First-principles data

Calculations on Ti2Nb2CN3 (Imm2) with rSCAN yield a N(E) within ~0.2 eV of EF of 0.393 states/eV per atom.

With DFT (r2SCAN), we obtain for the platinum gallium silicide PtGaSi (P4/nmm) a cell volume per atom of 17 Å3/atom.

With vdW-DF-cx, we obtain for the calcium palladium gold phosphide Ca2PdAuP2 (P-6m2) a cell volume per atom of 20 Å3/atom.

With DFT (PBEsol), we obtain for Pd5Au2Cu intermetallic (I4/mmm) (remark: doubtful) a N(E) within ~0.2 eV of EF of 0.938 states/eV per atom.

With DFT-LDA, we obtain for PdCu2In intermetallic (P4/mmm) a N(E) within ~0.2 eV of EF of 0.380 states/eV per atom and a ⟨vF⟩ of 7.217 10⁵ m/s.

Calculations on the sodium iron oxide NaFeO3 (R-3) with DFT-LDA yield a total magnetic moment per atom of 0.0 μB per atom.

With vdW-DF3-opt1, we obtain for the niobium iridium phosphide NbIrP (P-62m) a cell volume per atom of 14 Å3/atom.

With PET-OMat-S (machine-learned potential), we obtain for zincblende GaSb (+2% equibiaxial strain in (001)) a directionally averaged lattice thermal conductivity κL at room temperature of 21.59 W m-1 K-1, a phonon thermal conductivity κph in the plane normal to c at room temperature of 21.85 W m-1 K-1, a c-axis phonon thermal conductivity κph at room temperature of 21.07 W m-1 K-1 and a mean κ_lat of the monoisotopic crystal at room temperature of 21.98 W m-1 K-1. Measurements on unstrained GaSb (F-43m) find a thermal conductivity of 40 W/(m K) (300 K). Measurements on unstrained GaSb (cubic, F-43m) find a thermal conductivity of 0.33 W/(cm K) (300 K). Measurements on unstrained GaSb (zincblende, F-43m) find a thermal conductivity of 0.32 W/(cm K) (single crystal, 300 K).

With DD-PBE0, we obtain for the barium lead lutetium oxide BaPbLu4O8 (Amm2) a calculated bandgap of 4.6 eV.

With TM, we obtain for AuAsS (Pnma) (remark: doubtful: it includes the strain energy of another functional's geometry) a ΔHf of 0.1 eV/atom.

With HSE06+D3(BJ), we obtain for AuGaSSe (Cm) (in the unit cell of InGaSSe) a calculated bandgap of 0.0 eV.

With r²SCAN+SOC, we obtain for the hafnium silicide HfSi (Cmcm) a N(E) within ~0.2 eV of EF of 0.233 states/eV per atom and a ⟨vF⟩ of 5.148 10⁵ m/s.